Computed values

According to r2SCAN+rVV10, Mg<sub>7</sub>Br<sub>12</sub> (R-3, #148) has an electron effective mass of 2.58 electron masses.
At the r2SCAN+rVV10 level, Pt<sub>3</sub>Rh<sub>4</sub>Se<sub>11</sub>S<sub>2</sub> (P3, #143) shows a density of 8.13 g/cm³, a cohesive energy of 4.32 eV/atom and a states at Fermi level of 0.331 per eV per atom.
According to hybrid DFT (HSE06), Ca<sub>3</sub>Ge<sub>7</sub>Si<sub>5</sub>O<sub>27</sub> (P1, #1) has a calculated band gap of 5.54 eV.
According to DFT (r2SCAN), Zn<sub>4</sub>PS<sub>2</sub>I (I-42m, #121) has a magnetic moment of 0.00 μB per atom.
According to DFT (r2SCAN), beta-PdCu has a bulk modulus of 174 GPa.
Experimentally, AlAs (F-43m) has a volume of 22.67 Å³/atom (diffraction). At the r2SCAN+rVV10 level, zinc-blende AlAs (F-43m) shows a volume of 22.7 Å³ per atom.
Experimentally, CuBr (F-43m) has a volume of 23.03 Å³/atom (diffraction). At the HSE06+D3 level, CuBr (Pnma) shows a volume of 21.1 Å³ per atom.
According to r2SCAN+U, Mn4Sb2O9 (P-1) has a largest atomic moment of 4.17 μB, a magnetisation of 0.00 T and a lead of parallel spins over the best other order of -33 meV per magnetic atom.
According to r2SCAN+U, SrCa8Cu7F32 (Pmmm) (remark: the magnetic order is undecided) has a magnetic moment of 0.02 μB per atom.
At the r2SCAN+rVV10 level, AcTe3 (P21/m) shows a largest atomic moment of 0.16 μB, a magnetisation of 0.00 T, a size of the spin polarisation at Fermi level of 0.00 % and a lead of parallel spins over the best other order of -8 meV per magnetic atom.
According to r2SCAN+rVV10, K<sub>2</sub>Pt<sub>2</sub>In (Immm, #71) has a magnetic moment of 0.00 μB per atom.
At the hybrid DFT (HSE06) level, La<sub>3</sub>ThW<sub>6</sub>O<sub>24</sub> (P1, #1) (remark: the magnetic order is undecided) shows a lead of parallel spins over the best other order of 7 meV per magnetic atom.
According to DFT (r2SCAN), ScVSi (P4/nmm, #129) has a volume of 16.6 Å³ per atom.
According to DFT (r2SCAN), Ti<sub>2</sub>CoAl<sub>3</sub> (Pmm2, #25) (remark: the magnetic order is undecided) has a magnetic moment of 0.02 μB per atom.
According to DFT (r2SCAN), ZrTi<sub>2</sub>Co<sub>3</sub> (P4/mmm, #123) has a formation energy of -0.36 eV per atom.
At the HSE06+D3 level, Ag<sub>2</sub>InGaTe<sub>4</sub> (I-4, #82) shows a formation energy of -0.30 eV per atom.
At the DFT (r2SCAN) level, AgIn<sub>15</sub>Sn<sub>16</sub>O<sub>56</sub> (R-3m, #166) shows a volume of 12.2 Å³ per atom.
At the DFT (r2SCAN) level, the (110) surface plane of KSn<sub>2</sub>I<sub>4</sub>Br (P2<sub>1</sub>/c, #14) shows a surface energy of 0.10 J/m².
At the r2SCAN+rVV10 level, zirconium monotelluride (ZrTe) (I4<sub>1</sub>md, #109) shows a shear modulus of 58 GPa and a Young's modulus of 146 GPa.
At the the study of doping limits (r2SCAN+rVV10, against HSE06's band edges) level, trisodium arsenide (Na<sub>3</sub>As) (P6<sub>3</sub>cm, #185) shows a p-type doping limit above the valence-band top of 0.04 eV and a n-type doping limit below the conduction-band bottom of -0.94 eV.
According to DFT (r2SCAN), the (142) surface plane of Li<sub>3</sub>Ta<sub>8</sub>Ir<sub>8</sub>Al<sub>3</sub>Sn<sub>5</sub> (Pmm2, #25) (remark: may be polar) has a surface energy of 2.34 J/m².
At the DFT (r2SCAN) level, Ni<sub>7</sub>RhAs<sub>7</sub>Se<sub>8</sub>S (P1, #1) shows a bulk modulus of 96 GPa.
According to DFT (r2SCAN), the (2-1-12) surface plane of InSiAsO<sub>6</sub> (P312, #149) has a surface energy of 1.41 J/m².
According to DFT (r2SCAN), Ho<sub>2</sub>CrO<sub>6</sub> (C2/c, #15) has a formation energy of -3.04 eV per atom.
At the r2SCAN+U level, GeW9O30 (P-1) shows a shear modulus of 45 GPa and a Young's modulus of 99 GPa.
At the DFT (r2SCAN) level, BaSr5O6 (C2/m) shows a shear modulus of 54 GPa and a Young's modulus of 135 GPa.
According to hybrid DFT (HSE06), AgMn12Se12At (P1) has a largest atomic moment of 4.40 μB, a magnetisation of 0.00 T and a lead of parallel spins over the best other order of -75 meV per magnetic atom.
According to DFT (r2SCAN), the (101) surface plane of SrTaO<sub>3</sub> (Pnma, #62) has a work function of 2.82 eV.
At the DFT (r2SCAN) level, Ba<sub>5</sub>Sc<sub>2</sub>Nb<sub>14</sub>O<sub>23</sub>F<sub>2</sub> (I4/mmm, #139) shows a formation energy of -2.81 eV per atom.
According to DFT (r2SCAN), Ba<sub>5</sub>SrO<sub>6</sub> (C2/m, #12) has a volume of 20.6 Å³ per atom.
According to DFT (r2SCAN), Ti3Al2Si4 (Amm2) has a volume of 14.7 Å³ per atom.
According to r2SCAN+rVV10, a neutral Hg vacancy in BaHgS2 (Pmc21) (Hg-rich) has a formation energy of 2.02 eV.